Task: estimate the PBEsol+SOC result for SrNbIr2Al (I-4m2).
Answer: density of states within about 0.2 eV of the Fermi level 0.860 states/eV per atom

Q: What does PBEsol+D3 give for Sr3Ca3Ga4As8 (C2)?
A: The electron effective mass is 0.31 electron masses.

Experimentally, unstrained BaC2 (I4/mmm) has a highest zone-centre phonon of 1833 cm⁻¹ (Raman).
Task: estimate the PBEsol result for BaC2 (barium carbide) (C2/m) (lattice parameters set to CaC2 values) (remark: doubtful: a control may not isolate what it is meant to, or may not be quite as described; without LO-TO splitting).
Answer: highest zone-center phonon 1937 cm⁻¹

Q: What does r2SCAN give for BaPb2F6 (Immm) (at 7.5 GPa)?
A: The calculated smallest direct gap is 5.298 eV.

Task: estimate the PET-MAD-S 1.6+D3(BJ) (machine-learned potential) result for Al3GaS4F4 (P3m1).
Answer: formation energy -2.1 eV per atom

Q: What does r2SCAN give for Lu4N2S2Se (C2/m)?
A: The calculated smallest direct gap is 1.822 eV.

Experiment gives Bi2O2Se (I4/mmm) a formation enthalpy of -438 kJ/mol, or -0.907 eV per atom (give or take 0.035, at 298 K, from decomposition pressures).
Task: estimate the PBEsol result for Bi2O2Se (bismuth oxyselenide) (I4/mmm).
Answer: formation energy -1.1 eV per atom

Task: estimate the rVV10 result for BiIn2SbTe6 (Pm) (biaxially strained by -3% in the (001) plane).
Answer: lowest optical phonon at the zone centre (negative if imaginary) 31.65 cm⁻¹